DFT results

Si11Ge [C2] by GGA-PBEsol → enthalpy of formation 0.13 eV atom⁻¹
In3Ga2AsSb4 [Cm], (010) surface, 4.4 Å film by HSE (remark: doubtful: it includes the strain energy of another functional's geometry) → E_surf 0.37 J/m²
Rh3Sn [P63/mmc] by r²SCAN → calculated bandgap energy 0.00 eV
TiGaF5 [No. 15], neutral vacant F site (site 3 of 3), 28 atoms per supercell by WC → net μ_spin per cell 1 μB, highest spin moment of any atom 0.295 μB
ScHf2Pt9 [No. 123] by GGA-PBEsol → average DOS within approximately ±0.4 eV of the Fermi level 0.353 states/eV per atom
Ru2PtGa4 [I4/mmm], Ir substituting for Pt, 1 in 4 by r²SCAN → energy of substitution -0.02 eV
RbLiSnCl6 [No. 149] by GGA-PBEsol (remark: without LO-TO splitting) → ω_max(Γ) 317 cm-1
SiBiTe3, sheet by r²SCAN → unit-cell parameter a 7.333 Å, distance between the outermost atomic planes 3.976 Å
Y2CS [No. 166], neutral vacant Y site, 28-atom cell, μ_i = μ_i(pure element) by PET-OMat-S (machine-learned potential) → ΔE_f 6.57 eV
RbAuBr4 [No. 14], (001)-oriented surface, slab thickness = 8.7 Å by r²SCAN → E_surf 0.09 J/m²
MnTi2S4 [C2/m] by r²SCAN (remark: doubtful) → shortest interatomic distance d_min 2.422 Å
ErMn2Ge2 [No. 139] by HSEsol → average DOS within approximately ±0.2 eV of the Fermi level 0.864 states/eV per atom, spin polarization around the Fermi energy -69.49 %, highest spin moment of any atom 3.674 μB [observed: ordered moment 6.81 μB (polycrystal, for Er, 1.8 K, neutron powder diffraction)]
Ge [No. 164], vanadium at a substitutional site, on 1 of 36 sublattice sites by r²SCAN (remark: doubtful) → energy of substitution 1.69 eV
InB4P5 [No. 44] by r²SCAN → unit-cell parameter a 3.342 Å, b-axis length 17.17 Å, unit-cell edge length c 4.832 Å
Hf3P [No. 82], Hf-site Ti (14-fold site), with 8.33% titanium by HSE → average DOS within approximately ±0.4 eV of the Fermi level 0.456 states/eV per atom
InGeBr3 [No. 148], (10-11)-oriented surface, slab thickness = 12.2 Å by optB88-vdW → IP 5.50 eV
Y5Co2Pt [No. 69], Co-site Zn, on 1 of 8 sublattice sites by HSE → average DOS within approximately ±0.4 eV of the Fermi level 0.593 states/eV per atom
YRh2Bi2 [No. 59] by HSE → average DOS within approximately ±0.2 eV of the Fermi level 0.443 states/eV per atom
Sc4GeO8 [No. 12] by HSEsol (remark: doubtful) → hole eff. mass (directional harmonic avg.) 6.173 m_e
V2Ir3Pt3 [P-6m2], Mo substituting for V (site 2 of 2), 1 in 6 by r²SCAN → unit-cell parameter a 5.500 Å, unit-cell edge length c 4.378 Å, doped-site bond distance d_avg, averaged over the 12 nearest neighbours 2.732 Å, atomic volume change ΔΩ/Ω_0 0.790 %
K6AsBi [No. 187], (11-20)-oriented surface, slab thickness = 14.9 Å by HSE → calculated direct gap E_g,dir 0.280 eV
Ca2VN3 [No. 36], vanadium-site Mo, on 1 of 6 sublattice sites by HSE → calculated widest gap in the density of states around E_F 1.766 eV, calculated energy of the lowest unoccupied state relative to the highest occupied state 1.277 eV, net μ_spin per cell 1 μB, highest spin moment of any atom 0.410 μB
WSTe, W-site In (6-fold site) in a sheet, on 1 of 12 sublattice sites by HSE (remark: doubtful) → conduction band minimum below the vacuum level 4.60 eV
WZ AlAs, neutral Al self-interstitial, in the arsenic-rich limit, using a cell of 48 atoms by PET-OMat-S+D3(BJ) (machine-learned potential) → ΔE_f 3.42 eV